DFT results

revPBE+D3(BJ) predicts that Al substituting for Sn in SnSi3C4 (space group P-43m) (1 in 8) has a maximum spin magnetic moment on a single atom of 0.034 μ_B.
GGA-PBEsol gives Cl-site Se in rocksalt KCl (space group Fm3̄m) (1 in 16) (remark: doubtful) a maximum spin magnetic moment on a single atom of 0.688 μ_B.
GGA-PBE predicts that monoclinic NaV₂O₄ (sodium vanadium oxide) (space group P2/m) has a maximum spin magnetic moment on a single atom of 1.181 μ_B.
GGA-PBE predicts that monoclinic CdMnO₂ (cadmium manganese oxide) (space group C2/m) has a maximum spin magnetic moment on a single atom of 4.350 μ_B.
r2SCAN meta-GGA predicts that a sheet of CrCoS2Br2 has a maximum spin magnetic moment on a single atom of 2.983 μ_B.
r2SCAN meta-GGA gives a neutral Sb-on-Te antisite (site 2 of 5) in Ge2Sb2Te5 (space group Cm) (36-atom cell) a maximum spin magnetic moment on a single atom of 0.308 μ_B.
GGA-PBE gives the (010) facet of monoclinic Na₂CoSnO₄ (sodium cobalt tin oxide) (space group C2/m) (7.9 Å film) a maximum spin magnetic moment on a single atom of 2.482 μ_B.
rSCAN gives monoclinic CrCl₃ (chromium chloride) (space group C2/m) a maximum spin magnetic moment on a single atom of 2.774 μ_B. In the lab, CrCl3 (R-3) shows an ordered moment of 2.86 μB (single crystal, for Cr, 5.5 K, single-crystal neutron diffraction).